Calculations on a (010)-oriented surface of Ca3Ni2Ga3 (C2/m) (4.1 Å film) with HSEsol yield a calculated bandgap energy of 0.00 eV. Calculations on a (110)-oriented surface of ScNbO4 (C2/m) (7.4 Å film) with r2SCAN+rVV10 yield a calculated bandgap energy of 4.10 eV. As measured, ScNbO4 (P2/c) has an optical gap of 4.8 eV (from a fit with excitons, not a Tauc plot, at room temperature, by diffuse reflectance, on a powder). With GGA-PBEsol, we obtain for a (110)-oriented surface of Sb2OS2 (Cmc2_1) (7.4 Å film) a calculated bandgap energy of 2.11 eV. With HSE, we obtain for a (11-20)-oriented surface of Nb4W2Mo3 (P-3m1) (9.0 Å film) a calculated bandgap energy of 0.00 eV. With GGA-PBEsol, we obtain for a (010)-oriented surface of CuSbSe (Pnma) (6.1 Å film) a calculated bandgap energy of 0.43 eV. With r²SCAN, we obtain for a (110)-oriented surface of Au3Sn2Ge2 (C2/m) (11.3 Å film) a calculated bandgap energy of 0.00 eV. Calculations on HfTiN (P3m1) with HSEsol yield a calculated bandgap energy of 0.00 eV. With optB88-vdW, we obtain for MgIr2In (Fm-3m) a calculated bandgap energy of 0.00 eV. Calculations on Nb5Co6Pt (Immm) with GGA-PBEsol yield a calculated bandgap energy of 0.00 eV. With HSE, we obtain for Mg2CoBr6 (P-31m) a calculated bandgap energy of 3.69 eV. Calculations on KInO2 (P63/mmc) with GGA-PBEsol yield a calculated bandgap energy of 2.24 eV. With GGA-PBEsol, we obtain for the (100) surface of V5Al3 (I-4m2) (3.7 Å film) a calculated bandgap energy of 0.00 eV. With HSE, we obtain for a (11-20)-oriented slab of Ti2SnN (about 8 Å thick (on the ordered crystal's own axes), with Si for the outermost Sn) a calculated bandgap energy of 0.00 eV. Calculations on a (110)-oriented surface of RhPdZnGa (F-43m) (17.0 Å film) with HSE yield a calculated bandgap energy of 0.00 eV. Calculations on the (010) surface of Mg2AgInSe4 (Cm) (6.4 Å film) with HSE yield a calculated bandgap energy of 1.84 eV. Calculations on a (11-20)-oriented surface of MgPb2S2Se (P3m1) (8.1 Å film) with EV93 yield a calculated bandgap energy of 2.18 eV. Calculations on BaSnF6 (R-3m) with MS2 yield a calculated bandgap energy of 5.76 eV. With r2SCAN+SOC, we obtain for CdTiAlGa (Pmm2) a calculated bandgap energy of 0.00 eV. With HSE12, we obtain for a (100)-oriented surface of SrMoO4 (Cmcm) (3.8 Å film) a calculated bandgap energy of 6.45 eV. Calculations on HfNbN2 (Pbcm) with HSE yield a calculated bandgap energy of 0.00 eV. With HSE12s, we obtain for SrMg2P2O8 (P-3) a calculated bandgap energy of 7.00 eV. With vdW-DF2, we obtain for the (110) surface of BeTlCl3 (C2/m) (6.8 Å film) a calculated bandgap energy of 4.23 eV. With HSE, we obtain for the (010) surface of Li2O (Pnma) (9.3 Å film) a calculated bandgap energy of 3.77 eV. Experimentally, bulk Li2O (Fm-3m) has a band gap of 8.0 eV (single crystal). Calculations on the (100) surface of LaRuSn3 (I4mm) (4.7 Å film) with HSE yield a calculated bandgap energy of 0.00 eV. Experimentally, bulk LaRuSn3 (Pr3Rh4Sn13 type, Pm-3n) has a band gap of 0 eV (a metal, no gap).